K2PtSe2 (Immm) was studied in CAM-B3LYP, where its calculated E_g (direct) equals 5.635 eV. B20 RuGe (#198) (uniaxial ε_[001] = -3%, ε_⊥ = 0) was studied in r2SCAN0 (remark: doubtful), where its calculated E_g (direct) equals 1.356 eV. As measured, unstrained RuGe (B20 cubic, P213) has a band gap of 0.15 eV (ceramic, electrical resistivity).